DFT results

trigonal Ge2Si3C3Sn2 (space group P3m1, trigonal) was studied in rSCAN (remark: doubtful: it includes the strain energy of another functional's geometry), where its formation enthalpy equals 0.37 eV/atom. Within PBE, B2 NiSi (space group Pm-3m) is found to have a formation enthalpy of -0.26 eV/atom. As measured, NiSi (Pnma) has a formation enthalpy of -20.6 kcal/mol (298 K). Within PET-MAD-S 1.6 (machine-learned potential), cubic Cs2YAgF6 (space group Fm-3m, cubic) is found to have a volume of 19.7 Å^3/atom. half-Heusler DyPtBi (-1% biaxial strain in the (001) plane) was studied in r2SCAN (remark: doubtful: the cells may be in different spin or electronic states, so their differences needn't come from the stated change), where its electronic DOS in a window of about ±0.2 eV centered on the Fermi energy equals 1.741 states/eV per atom, its mean carrier speed at the Fermi energy equals 0.882 10⁵ m/s, its spin polarisation of the electronic states near the Fermi level equals -88.31 % and its largest local spin magnetic moment μ_spin equals 4.771 Bohr magnetons. tetragonal Ca2Pb3Sn3 (space group P-4m2, tetragonal) was studied in PBEsol, where its volume equals 27.2 Å^3/atom. monoclinic ordered Sn0.25Ge0.75S0.5Se0.5 (space group Pm, monoclinic) (+2.4% uniaxial strain along [010]) was studied in rev-vdW-DF2, where its distance from germanium to the furthest atom in its first coordination sphere equals 2.636 angstrom and its average strain perpendicular to the loading direction equals -1.000 %. Within MS2, zinc-blende ScN is found to have a volume of 14.7 Å^3/atom. Measurements on ScN (Fm-3m) find a volume of 11.39 Å³/atom (diffraction). Within PBEsol, CoAgAl2 (space group P4/mmm) (-1.2% biaxial strain in the (001) plane) is found to have a volume of 13.6 Å^3/atom. rhombohedral HfWCN (space group R3m, rhombohedral) (at 15 GPa) was studied in PBEsol, where its computed bandgap equals 0.00 eV. Within PET-OMAD-S (machine-learned potential), cubic ordered Hf0.25Zr0.75N (space group Pm-3m, cubic) is found to have a bulk elastic modulus of 249 GPa. tetragonal Fe3Co3Mg2C2 (space group P4mm, tetragonal) was studied in PBEsol, where its lattice parameter a equals 3.752 angstrom, its lattice constant c equals 7.513 angstrom, its crystal density equals 6.548 g/cc, its average nearest-neighbor distance equals 2.023 angstrom, its minimum first-shell coordination distance d_min of Co equals 1.869 angstrom and its distance from cobalt to the furthest atom in its first coordination sphere equals 1.882 angstrom. Within PBE, wurtzite CuI (+0.8% uniaxial strain along [0001]) is found to have a computed minimum vertical band gap of 1.136 eV. When unstrained CuI (F-43m) is measured, the band gap is 2.95 eV (298 K). Within LDA, InPO4 (space group P3121) is found to have a computed minimum vertical band gap of 3.147 eV. Within PBEsol, cubic AuInCr4Se8 (space group F-43m, cubic) (on the lattice of AuInCr4S8) is found to have a magnetic moment per atom of 0.84 μ_B/atom. tetragonal ordered ZrGe0.5Si0.5O4 (space group I-4, tetragonal) was studied in r2SCAN (remark: doubtful), where its conduction-band effective mass equals 1.91 m_e. trigonal YCuMn3O8 (space group P3m1, trigonal) was studied in PBE+U, where its lattice parameter a equals 5.847 angstrom and its lattice constant c equals 5.087 angstrom. Within LDA, trigonal In3P2As (space group P3m1, trigonal) (-0.75% biaxial strain in the (0001) plane) is found to have a lattice parameter a of 4.135 angstrom, a lattice constant c of 10.25 angstrom, a crystal density of 5.264 g/cc, an average nearest-neighbor distance of 2.531 angstrom, a minimum first-shell coordination distance d_min of As of 2.567 angstrom and a distance from arsenic to the furthest atom in its first coordination sphere of 2.600 angstrom. Within MACE-MPA-0 (machine-learned potential), tetragonal WTaGe2Si2 (space group P4/mmm, tetragonal) is found to have a volume of 14.8 Å^3/atom. Within SCAN, ScGeBi3Se7 (space group P3m1) (+3.6% shear strain between [0001] and [11-20]) is found to have a computed minimum vertical band gap of 0.811 eV. trigonal Al3PAsSb (space group P3m1, trigonal) was studied in PBEsol, where its shear modulus (VRH average) equals 36.33 GPa, its modulus of elasticity (Hill average) equals 92.45 GPa, its elastic constant C11 equals 121.9 GPa, its elastic constant C12 equals 42.31 GPa and its elastic constant C13 equals 36.57 GPa. A 2D slab of NbWReS6 was studied in LDA, where its computed bandgap equals 1.26 eV. Within LDA, monoclinic Sc4GeO8 (space group C2/m, monoclinic) is found to have a formation enthalpy of -3.39 eV/atom. hexagonal HfSSe (space group P6_3mc, hexagonal) was studied in rSCAN, where its computed minimum vertical band gap equals 1.835 eV. rock-salt VN (space group Fm-3m) was studied in PBEsol, where its crystal density equals 6.370 g/cc, its average nearest-neighbor distance equals 2.038 angstrom, its lattice parameter a equals 4.076 angstrom and its average of the 6 shortest interatomic distances from the V site equals 2.038 angstrom. In the lab, VN (Fm-3m) shows a density of 6 g/cm³ and a = 4.139 Å (powder). rhombohedral ordered MgS0.5Se0.25Te0.25 (space group R3m, rhombohedral) was studied in PBE, where its volume equals 26.6 Å^3/atom. Within PBE+U, cubic Cu4FeF7 (space group F-43m, cubic) is found to have a volume of 15.2 Å^3/atom. corundum-type Mg4Ta2O9 (-1.2% biaxial strain in the (11-20) plane) was studied in r2SCAN, where its lattice parameter a equals 5.116 angstrom, its lattice constant c equals 13.86 angstrom, its crystal density equals 6.312 g/cc, its average nearest-neighbor distance equals 1.956 angstrom, its minimum first-shell coordination distance d_min of Ta equals 1.899 angstrom and its distance from tantalum to the furthest atom in its first coordination sphere equals 2.117 angstrom. Measurements on unstrained Mg4Ta2O9 (Nb2Mn4O9 type, P-3c1) find a = 5.17, c = 14.143 Å. orthorhombic ZnGeN2 (space group Ima2, orthorhombic) was studied in SCAN (remark: doubtful: the gap is so narrow that the bands may be crossed or inverted), where its computed bandgap equals 0.03 eV. Experimentally, ZnGeN2 (Pna21) has a band gap of 3.2 eV (powder, diffuse reflectance at room temperature). hexagonal ordered W0.5Mo0.5N (space group P6_3/mmc, hexagonal) (+3% uniaxial strain along [1-100]) was studied in PBE, where its electronic DOS in a window of about ±0.2 eV centered on the Fermi energy equals 0.365 states/eV per atom. Within PBE, cubic MoRuSi (space group F-43m, cubic) (remark: without LO-TO splitting) is found to have a highest optical phonon frequency at Γ of 303 cm^-1. CdZn2S3 (space group P3m1) was studied in GW (G0W0@PBE), where its computed bandgap equals 2.52 eV. Within PBEsol, tetragonal C3Si (space group P-4m2, tetragonal) (+2% biaxial strain in the (001) plane) is found to have a lowest q = 0 optical phonon frequency ν_opt (minus sign if imaginary) of 467.8 cm^-1 and an average high-frequency dielectric constant of 7.183.